First-principles data

YHfN₂ (101̄7) surface [R3̄m, #166] | DFT-r2SCAN | work function φ: 2.59 eV
spinel MgSc₂Te₄, temperature: 300, mass of: Te, mass: 38.0 | Boltzmann equation in PET-MAD, on a structure that the potential relaxed and DFT didn't, with Te's mass set to 38 | coherence fraction κC/κL at 300 K (MLIP, BTE, one element's mass changed): 4.03 % | Γ_4ph/Γ_total of heat-carrying modes (300 K, MLIP-based BTE, modified mass for one element): 7.2 % | mean free path above which phonons carry half of the heat at 300 K (Boltzmann transport equation, machine-learned potential, altered mass for one element): 93.8 nm | κ_lat(300 K) along the a axis from the BTE with MLIP force constants and mass substitution on one element: 6.06 W m-1 K-1 | κL along b at 300 K (BTE, MLIP, one element's mass modified): 6.06 W m-1 K-1 | c-axis κL at 300 K (MLIP, phonon BTE, one element's mass modified): 6.06 W m-1 K-1
Zn₂NiSeO₆ [C2/c, #15] | r²SCAN+U | computed energy band gap: 1.37 eV
BaLu₂O₄ [Pnma, #62] | DFT-r2SCAN (remark: with a line 96% as strong at 276 cm⁻¹) | wavenumber of the most intense Raman band in the 120–400 cm⁻¹ region: 293 cm^-1
BiIn₂Te₃ [Immm, #71] | r²SCAN+rVV10, from the optical spectrum | plasma frequency of the Drude term: 4.32 eV
Mg3HgTe4 [P-43m] | DFT-r2SCAN | electronic contribution to the dielectric constant from r2SCAN: 6.30
Ga2Se5 [C2/m] | rev-vdW-DF2 | volume: 24.9 A^3/atom
Ca₃CdO₄ [Cmmm, #65] | DFT-HSE06 | total magnetic moment per atom: 0.00 Bohr magnetons per atom
FeSiB (151) surface [Cmcm, #63] | DFT-r2SCAN | surface formation energy: 0.97 J/m^2
Cs2TeO3 [P321] | DFT-r2SCAN | total magnetic moment per atom: 0.00 Bohr magnetons per atom
In₃Se₂ [R3̄m, #166] | r²SCAN+rVV10 | plasma frequency along the a axis: 3.87 eV | plasma frequency for light polarized along b: 3.87 eV | unscreened plasma frequency along c: 3.60 eV | max. eigenvalue of the ωp tensor: 3.87 eV
α-MnAs [P6₃/mmc, #194], double counting: following, bands: r2scan, kelvin: 600, wavelength: 5000 | r²SCAN+DMFT at 600 K with no U on the anions, paramagnetic, from the conductivity under 0.5 eV | effective plasma frequency ωp from the DMFT optical spectral weight below 0.5 eV: 3.57 eV
Pd₂Sn [Pnma, #62] | r²SCAN, quasi-harmonic to first order | direction-averaged linear expansion coefficient αL(300 K) computed with the r2SCAN functional: 14.75 ppm/°C | average linear thermal expansion coefficient from 300 to 1000 K calculated with r2SCAN: 15.1 ppm/°C | Grüneisen γ (300 K, r²SCAN): 2.55 | r2SCAN thermal pressure coefficient at 300 K: 6.12 MPa/K
δ-SrSiO₃ | DFT-r2SCAN | bulk modulus B0: 88 GPa [measured: SrSiO3 (Pm-3m): bulk modulus 211 GPa (diamond-anvil cell P-V data)]
CaScPt₂ [P4/mmm, #123] | DFT-r2SCAN | volume: 19.3 A^3/atom
Na₂SiOS₂ [Cmc2₁, #36] | HSE06+D3 | computed energy band gap: 4.67 eV
GaP | AMSET without the carriers' screening of phonons (r²SCAN's bands fitted to HSE06's, with spin-orbit coupling) | hole mobility at 600 K (AMSET): 81 cm²/Vs | peak thermoelectric power factor (PF) for holes calculated with AMSET at 600 K: 51.1 μW/(cm K²) | AMSET-predicted Seebeck coefficient α at nh = 10¹⁹ cm⁻³ and T = 600 K: 426 uV/K | p-type zT_max at 600 K for an assumed κ_lat: 1.28 | hole mobility μh at 600 K along the second-highest-mobility axis (AMSET): 81 cm²/Vs | polar optical phonon scattering rate of holes in the pure crystal at 600 K: 38.9 per ps
RuPSe [P2₁/c, #14] | DFT-HSE06 | computed smallest direct gap: 1.49 eV
SmInS3 [Pnma], temperature: 300 | Boltzmann equation in the hybrid HSE06 | orientation-averaged phonon thermal conductivity at 300 K calculated with the HSE06 hybrid functional: 1.05 W m-1 K-1 | min. principal κL (300 K, BTE, HSE06): 0.89 W m-1 K-1 | lattice thermal conductivity anisotropy ratio κ_max/κ_min at 300 K (BTE, HSE06): 1.47 | phonon ⟨Γ/ω⟩ at 300 K (HSE06, BTE): 4.73 % | relative coherence contribution to the lattice thermal conductivity at 300 K (BTE, HSE06): 28.32 %
Mg₄CdSe₅ [P3m1, #156] | G0W0 from r²SCAN (with r²SCAN's spin-orbit coupling added) | computed minimum direct gap minus fundamental gap from G0W0 with spin-orbit coupling: 0.00 eV
LaCoO₃ [R3̄c, #167] | DFT-r2SCAN | total magnetic moment per atom: 0.00 Bohr magnetons per atom [measured: LaCoO3 (phase not stated): saturation moment per atom 0.14 μB (film, 10 K, epitaxially strained on LSAT(111))]
PdVO₄ (110) surface [I4₁md, #109] | DFT-r2SCAN | surface formation energy: 0.48 J/m^2
In2Se2S [P61], temperature: 300 | DFT-r2SCAN | lattice thermal conductivity κL in the c direction at 300 K from the phonon BTE with the r2SCAN functional: 1.39 W m-1 K-1
Ba3Rh2In2 [C2/m] | r²SCAN+rVV10 | ωp,mid/ωp,max (principal values): 0.92 | solar absorption efficiency of a flat surface: 47 % | visible light transmittance of a film 200 nm thick: 0.00 % | negative of the ratio of the real to the imaginary part of the permittivity at 555 nm: 0.27 | optical reflectance for 555 nm light: 51 % | variation of reflectance R with polarisation at 555 nm: 10 points